DFT results

crystal	symmetry	theory	formation enthalpy [eV per atom]	expt.
Pd3Ta	Pmmn	r2SCAN meta-GGA	-0.5	Pd3Ta (I4/mmm): formation enthalpy = -144.4 kJ/mol (direct synthesis calorimetry at 1473 K)